Calculated properties

compound, space group, case, theory, remark, result, experiment
ZrNCl, -, "atomically thin sheet, in-plane strain: -2.4%, biaxial", CHGNet 0.3.0 (machine-learned potential), -, total energy per atom referenced to zero strain 8.003 meV/atom; mean in-plane stress (σ_xx + σ_yy)/2 (negative in compression) -2.212 N/m, -
MoPtNiAl3, No. 38, -, r²SCAN, -, E_form -0.60 eV per atom, -
Pb3HfTi2O9, No. 123, -, SevenNet-l3i5 (machine-learned potential), without LO-TO splitting, highest Γ-point phonon frequency 702 cm-1, -
BaAl2ZrO6, No. 155, -, RPBE+U, -, calculated band gap E_g 3.09 eV, -
Mg2Cd2CaZnSe6, No. 8, -, r2SCAN+D3(BJ)-ATM, -, calculated E_g (direct) 2.078 eV, -
Gd5Re2B2C5, No. 65, -, PBE+U, -, net magnetic moment μ 2.53 μB/atom, -
Al2PSb, No. 115, [100] axis strained uniaxially by +1.2%, PBE+D3, -, lowest zone-center optical phonon frequency (negative if imaginary) 96.21 cm-1, -
RuNiGe, No. 194, -, GGA-PBE, -, calculated band gap E_g 0.00 eV, -
BiInO2Se, No. 107, -, vdW-DF-cx, -, density of electronic states g(E) within roughly 0.2 eV on either side of the Fermi level 0.153 states/eV per atom, -
NiCu2Zn, No. 123, biaxially strained by -1.6% in the (001) plane, GGA-PBEsol, -, a-axis lattice constant 3.484 Å; c-axis length 3.714 Å; mass density 9.248 g cm⁻³; mean nearest-neighbour distance 2.464 Å; shortest Ni nearest-neighbour distance 2.464 Å; largest Ni–ligand distance in the first coordination shell 2.546 Å, "unstrained NiCu2Zn (P4/mmm): a = 3.635, c = 3.635 Å"
CdTe, -, -, GGA-PBEsol, doubtful, ⟨ε_∞⟩ 9.510; long-wavelength refractive index n_∞ averaged over polarisation directions 3.084, "electronic permittivity = 7.194, refractive index = 2.69 (single crystal, typical value)"
high quartz (SiO2), -, -, SevenNet-l3i5+D3(BJ) (machine-learned potential), -, cell volume per atom 13.8 Å3/atom, volume = 13.23 Å³/atom (diffraction)